Calculated properties

Crystal	Symmetry	Case	Theory	Remark	Result	measured
Ba3SiO	Imma	-	HSE	-	calculated VBM–CBM gap 0.38 eV	Ba3SiO (orthorhombic inverse perovskite, Pnma): band gap = 0.62 eV (ceramic, 300 K, diffuse reflectance)
Ba2SrMg2Bi4	C2/m	-	PET-OMAD-S (machine-learned potential)	-	bulk elastic modulus 27 GPa	-
CdPb2I6	C2/m	-	rVV10	-	direction-averaged hole mass mh (harmonic mean) 0.815 m_0; modulus of rigidity (Hill average) 6.91 GPa; aggregate Young's modulus Y (VRH) 18.27 GPa; ν_VRH 0.322	-
InHgBi2As2	Pm	-	r2SCAN+SOC	-	volume per atom 27.2 Å3/atom	-
TaTi2Si3C6	P3m1	-	HSE	doubtful: the average over energy may be far from the value at the Fermi level itself, and can even change the other way	DOS near EF (about ±0.4 eV) 0.224 states/eV per atom	-
MgZnGe2O6	R3	-	MS2	-	calculated VBM–CBM gap 3.19 eV	-
In2Ga2As3Sb	P3m1	at 0.5 GPa	GAM	-	volume per atom 29.4 Å3/atom	-
Cu2CdSnSeTe3	Cm	-1.5% strain applied along the [010] axis	HISS	-	calculated VBM–CBM gap 1.09 eV	-
SrCdBiF	P4/nmm	-	r2SCAN+D3(BJ)-ATM	-	volume per atom 24.2 Å3/atom	-
Sc2InAlN4	P2/m	+3.6% strain applied along the [100] axis	r²SCAN	-	distance from In to its farthest first-shell neighbor 2.332 Å; strain averaged over the two transverse directions -0.779 %	-
CsK2Cl3	P-3m1	-	GGA-PBEsol	-	volume per atom 33.6 Å3/atom	-
SrCdZn2In	Imm2	-	r²SCAN	-	room-temperature resistivity 18.9 μΩ-cm	-
LiSmS2	R-3m	-	LDA+U	-	net spin moment 1.26 Bohr magnetons per atom	-
Cd3Zn2Se3STe	Cm	-1% strain applied along the [010] axis	Stillinger-Weber (force field)	-	frequency of the lowest Γ-point optical mode (negative values denote imaginary frequencies) 59.60 cm-1	-
AgAuCuTaTe4	P222	-	HISS	-	calculated VBM–CBM gap 1.81 eV	-
Sn7PbO12	P1	-	r²SCAN	doubtful	static dielectric constant κ 19.0	-
Y2SiSe	R-3m	-	optB88-vdW	-	enthalpy of formation -1.41 eV/atom	-
AgNi5	Pmmm	-	HSEsol	doubtful: the cell isn't fully relaxed	DOS near EF (about ±0.2 eV) 0.281 states/eV per atom; spin polarisation in the vicinity of the Fermi level -24.57 %; largest on-site spin moment 0.932 μB	-
SrCO3	R3m	-0.75% strain applied along the [0001] axis	PBE0-1/3	-	calculated direct band gap 8.127 eV; strain energy per atom 0.222 meV per atom; axial stress under uniaxial loading (tensile positive) -0.343 GPa	-
TiAuGa	F-43m	-	r²SCAN	-	volume per atom 18.4 Å3/atom	-
Zn8SSe7	P3m1	-	mBJ	-	calculated direct band gap 2.838 eV	-
Si5Ge3Sn2	R3m	P = 4 GPa	r²SCAN	-	frequency of the lowest Γ-point optical mode (negative values denote imaginary frequencies) 39.70 cm-1	-
Y2Pt3Cu	R-3m	-	GGA-PBEsol	-	volume per atom 17.6 Å3/atom	-
V3S2Se4	P-3m1	-	TM	doubtful: it includes the strain energy of another functional's geometry	enthalpy of formation -0.82 eV/atom	-
La3ZnIn2	P4/mmm	+0.75% biaxial strain parallel to (001)	HSE	-	volume per atom 29.9 Å3/atom	-
LaTaNbCu2	I-4m2	-	PET-OMAD-S (machine-learned potential)	without LO-TO splitting	maximum zone-center phonon frequency (no LO-TO splitting) 209 cm-1	-
AuAlSe2	C2/c	-	rMS-RPBEl	-	volume per atom 22.6 Å3/atom	-
IrPtSn4	P4/mmm	-1.6% biaxial strain in the (001) plane	r²SCAN	without LO-TO splitting	maximum zone-center phonon frequency (no LO-TO splitting) 183 cm-1	-
CaCu4In	F-43m	+1.5% strain applied along the [001] axis	PET-OMat-S (machine-learned potential)	-	frequency of the lowest Γ-point optical mode (negative values denote imaginary frequencies) 95.78 cm-1	-
ZnHfN2	I-42d	-	PET-OMat-S (machine-learned potential)	-	volume per atom 13.8 Å3/atom	-
FeN4	P-1	-	GGA-PBEsol	-	DOS near EF (about ±0.2 eV) 0.340 states/eV per atom; spin polarisation in the vicinity of the Fermi level -43.91 %; largest on-site spin moment 0.111 μB	-
CdSc3N	Pm-3m	-	GGA-PBEsol	-	volume per atom 17.2 Å3/atom	-